[r²SCAN] La2AuCuGe2 (P-6m2): V/N = 23 Å³ per atom
[MACE-MPA-0 (machine-learned potential)] InGa2Te2 (Cm): V/N = 28 Å³ per atom
[optB88-vdW] GaAl2B2Sb5 (R3m): V/N = 25 Å³ per atom
[SCAN+rVV10] SnTe2 (I4/mmm): V/N = 31 Å³ per atom
[HSEsol] MgTiCu4In2 (P4/mmm): V/N = 15 Å³ per atom
[GGA-PBEsol] Cs2AcLaSe4 (P2/m): V/N = 36 Å³ per atom
[DFT-LDA] MgCd4S5 (I-4m2): V/N = 24 Å³ per atom
[GGA-PBEsol] SrCaO2 (R-3m), -3% biaxial strain in the (11-20) plane: V/N = 15 Å³ per atom
[r2SCAN+SOC] NaLuRuH6 (F-43m): V/N = 9 Å³ per atom
[PET-OMAD-S (machine-learned potential)] Cd2HgS2Te (Imm2): V/N = 28 Å³ per atom
[BEEF-vdW] LuCuGe (P63/mmc): V/N = 19 Å³ per atom
[MACE-MPA-0 (machine-learned potential)] Zr2AlIn (I4/mmm): V/N = 21 Å³ per atom
[PET-MAD-S 1.6+D3(BJ) (machine-learned potential)] Sr4SSe3 (Pmmm): V/N = 29 Å³ per atom
[mBEEF] HfSi3C4 (R3m): V/N = 12 Å³ per atom
[GGA-PBEsol] Mn3FeNi2 (P4/mmm), +3% biaxial strain parallel to (110): V/N = 12 Å³ per atom
[r2SCANh] Ag2SnSe2Te (Cmc21): V/N = 30 Å³ per atom
[MS0] orthorhombic VIr: V/N = 13 Å³ per atom; vs lab value: volume 13.67 Å³/atom (diffraction)
[r²SCAN] Ca3HgZn2Te6 (P3m1): V/N = 37 Å³ per atom
[DFT-LDA] CsRbTe2 (Pmc21): V/N = 39 Å³ per atom
[SG4] SrLa2Cu (P4mm): V/N = 31 Å³ per atom
[r²SCAN] TaRh2In (Fm-3m): V/N = 16 Å³ per atom
[HSE] Mg2La2Cu2Si3Ge (C2): V/N = 19 Å³ per atom
[HSE] InGa4N2As3 (R3m), pressurized to 1.5 GPa: V/N = 19 Å³ per atom
[r2SCAN+rVV10] ScGeSbS4 (R3m): V/N = 22 Å³ per atom
[SevenNet-0 (machine-learned potential)] La2Zn3Hg3Si2 (C2): V/N = 22 Å³ per atom
[optB88-vdW] ScWV4 (F-43m): V/N = 15 Å³ per atom
[MS-PBEl] ScCo2NiC (P4/mmm): V/N = 11 Å³ per atom
[r²SCAN] TiNbPtAl5 (Pmm2): V/N = 16 Å³ per atom
[r²SCAN] NbRuPdCu (Pmmm): V/N = 14 Å³ per atom
[r²SCAN] Sn7Ge3PbSi (P3m1): V/N = 31 Å³ per atom
[PET-MAD-S 1.6+D3(BJ) (machine-learned potential)] MgY2Te4 (R-3m): V/N = 32 Å³ per atom
[GGA-PBEsol] Cd4BeTe5 (R3m), -1% uniaxial deformation along [0001]: V/N = 32 Å³ per atom